Calculated properties

CsRb$_3$Ag$_2$Bi$_2$ (No. 6) / HSE06 / calculated direct gap E$_g$^dir 1.36 eV / calculated energy gap including spin-orbit interaction 0.97 eV / calculated smallest same-k valence-to-conduction gap with SOC 1.25 eV
CdAlBO4 (I-4) / HSE06 / calculated direct gap E$_g$^dir 5.31 eV / calculated energy gap including spin-orbit interaction 4.85 eV
Mg$_2$CdZn$_2$Te$_5$ (No. 119) / GW (G₀W₀@r²SCAN) / calculated direct gap E$_g$^dir 2.70 eV / quasiparticle renormalization factor Z at the VBM 0.78 / quasiparticle renormalization factor Z at the CBM 0.80 / calculated energy gap including spin-orbit interaction 2.45 eV / calculated smallest same-k valence-to-conduction gap with SOC 2.45 eV
YScF$_6$ (No. 225) / HSE06 / calculated direct gap E$_g$^dir 9.37 eV / calculated energy gap including spin-orbit interaction 9.35 eV
LaSbO$_4$ (No. 15) / HSE06 / calculated direct gap E$_g$^dir 4.16 eV / calculated energy gap including spin-orbit interaction 4.16 eV / calculated smallest same-k valence-to-conduction gap with SOC 4.16 eV
AuScO$_2$ (No. 166) / r2SCAN / calculated direct gap E$_g$^dir 2.28 eV / calculated energy gap including spin-orbit interaction 2.05 eV
MoF$_5$ (No. 15) / HSE06 / calculated direct gap E$_g$^dir 1.91 eV
Na2MgHf2S6 (C2/m) / HSE06 / calculated direct gap E$_g$^dir 3.06 eV / calculated energy gap including spin-orbit interaction 2.59 eV / calculated smallest same-k valence-to-conduction gap with SOC 3.05 eV
PtSeO$_3$ (No. 11) / r²SCAN+rVV10 / calculated direct gap E$_g$^dir 2.17 eV / calculated energy gap including spin-orbit interaction 1.90 eV
La$_3$WO$_6$Cl$_3$ (No. 176) / HSE06 / calculated direct gap E$_g$^dir 4.56 eV / calculated energy gap including spin-orbit interaction 4.54 eV / calculated smallest same-k valence-to-conduction gap with SOC 4.54 eV; vs observed: optical gap 3.84 eV (powder, diffuse reflectance)
Mg$_3$Co$_2$O$_7$ (No. 36) / r²SCAN+U / calculated direct gap E$_g$^dir 0.75 eV
C10H8Br2Cl2CuN2 (P21/c) / HSE06 / calculated direct gap E$_g$^dir 3.70 eV